Computed values

Fe5Co4Pt (P4/mmm); r²SCAN; DOS within ~0.2 eV of E_F: 0.416 states/eV per atom; near-E_F spin polarization: -39.99 %; maximum spin magnetic moment on a single atom: 3.171 μB
Li2PdH2 (I4/mmm); rSCAN; calculated band-gap energy: 0.00 eV
TiSSe (P3m1); LDA; V/N: 19.0 A^3/atom
Sc2CoSiP4 (P-6m2); PET-OMat-S (machine-learned potential); V/N: 20.3 A^3/atom
SrAl2ZrO6 (R32), at 16 GPa; HSE06@PBE; calculated lowest direct bandgap: 5.724 eV
ordered Hf0.5Ti0.5NbN2 (P2/m), +2% uniaxial strain along [010]; PET-OMat-S (machine-learned potential); V/N: 10.9 A^3/atom
Al5GaN6 (P4/mmm); PET-OMAD-S (machine-learned potential); lowest optical phonon frequency at Γ (imaginary shown as negative): 154.5 cm⁻¹
lonsdaleite elemental silicon; GGA-PBE; shear modulus (VRH average): 61.23 GPa; Young's modulus (Voigt–Reuss–Hill average): 149.3 GPa; total energy with respect to the R-3 structure: -148.2 meV atom⁻¹ [expt.: Si (Fd-3m): shear modulus = 68.1 GPa (treated as isotropic solid), Young's modulus = 162 GPa]
Cs2NaYCl6 (Fm-3m); GW (G0W0 from PBE); calculated band-gap energy: 7.99 eV
ZnCd2Hg3S3Te3 (Cm), -1% biaxial strain in the (001) plane; r²SCAN; first-shell Te bond distance (max.): 2.825 Å; ε_⊥ (normal to the (001) plane): 0.809 %
BaAg2As2 (I4/mmm); r²SCAN; calculated band-gap energy: 0.00 eV
MgH2MoO5 (P-1), +1% uniaxial strain along [001]; MACE-MPA-0+D3(BJ) (machine-learned potential); V/N: 12.2 A^3/atom [expt.: unstrained MgH2MoO5 (P-1): volume = 11.79 Å³/atom (diffraction)]
Ti5ZrN6 (P-3m1); PET-OMat-S (machine-learned potential); compression modulus: 265 GPa
vacancy-ordered double perovskite cesium chlorostannate; LDA; shear modulus (VRH average): 10.70 GPa; Young's modulus (Voigt–Reuss–Hill average): 27.44 GPa; elastic stiffness coefficient c11: 30.99 GPa; elastic stiffness coefficient c12: 16.08 GPa; elastic stiffness coefficient c44: 13.63 GPa
TiVP2 (Imm2), +2.4% biaxial strain in the (010) plane; SevenNet-0 (machine-learned potential); V/N: 14.7 A^3/atom
high quartz (silicon(IV) oxide); r²SCAN (remark: doubtful: it includes the strain energy of another functional's geometry); total energy with respect to the P3221 structure: 13.82 meV atom⁻¹
ordered Mg0.5Zn0.5O (Pm); HSE06@PBE; calculated band-gap energy: 3.44 eV [expt.: Mg0.5Zn0.5O (alloy, P63mc): band gap = 4.5 eV (film)]
Y2HfGeO7 (Cm), at 7.5 GPa; GGA-PBE; V/N: 12.1 A^3/atom
ordered Ba0.5Sr0.5TiS3 (P4/mmm); r²SCAN; DOS within ~0.2 eV of E_F: 0.185 states/eV per atom
ordered Zr0.25Ti0.75O2 (P2/m), -3% biaxial strain in the (010) plane, other dimensions held; rigid-ion Morse (force field); strain energy: 37.02 meV atom⁻¹; avg. in-plane stress (+ = tension): -19.32 GPa
molybdenum, started as Fmmm; spline MEAM (force field); V/N: 15.9 A^3/atom [expt.: volume = 15.57 Å³/atom (diffraction)]
Co2NiFe (I4/mmm); LDA (VWN); DOS within ~0.2 eV of E_F: 1.056 states/eV per atom; average Fermi velocity: 2.901 10⁵ m/s; near-E_F spin polarization: -54.49 %; maximum spin magnetic moment on a single atom: 2.460 μB
CrPS4 (C2/m), -2.25% biaxial strain in the (001) plane; HSE06; magnetic moment per atom: 0.50 μ_B/atom
gallium monophosphide; GGA-PBEsol; electron band mass: 0.30 mₑ [expt.: electron mass = 0.25 m_e (n-type, cyclotron mass, B along [100], pulsed-field cyclotron resonance)]
SnSi4C5 (P3m1), -3% uniaxial strain along [1-100], other dimensions held; PET-MAD-S 1.6 (machine-learned potential); strain energy: 13.56 meV atom⁻¹; uniaxial stress (+ tensile, − compressive): -12.95 GPa
Ga2Ge2O7 (Fd-3m); MACE-MPA-0 (machine-learned potential); ΔH_f: -1.68 eV per atom
MoVSSe3 (P3m1); r2SCAN+rVV10; DOS within ~0.2 eV of E_F: 0.152 states/eV per atom; near-E_F spin polarization: -49.42 %; maximum spin magnetic moment on a single atom: 1.000 μB
Hf4CoIr3Sb4 (P-43m), -1.5% uniaxial strain along [111]; r²SCAN; unit-cell edge length a: 6.220 Å; crystallographic density D_x: 12.68 g/cm3; avg. NN distance r_NN: 2.647 Å; shortest Ir–neighbor distance in the first coordination shell: 2.680 Å; first-shell Ir bond distance (max.): 2.724 Å; mean transverse strain ε_trans: 0.438 %
GeSi5 (I-4m2); GGA-PBEsol; ΔH_f: 0.01 eV per atom
γ-CuBr (F-43m), +2% biaxial strain in the (111) plane; r²SCAN (remark: without LO-TO splitting); ω_max(Γ): 124 cm⁻¹ [expt.: unstrained CuBr (F-43m): highest zone-centre phonon = 138 cm⁻¹ (single crystal, 80 K, Raman)]
HfTaV2Si4 (Pmmm); TPSS; DOS within ~0.2 eV of E_F: 0.602 states/eV per atom
GeBiSbS4, atomically thin sheet; HSE06; calculated lowest direct bandgap: 1.714 eV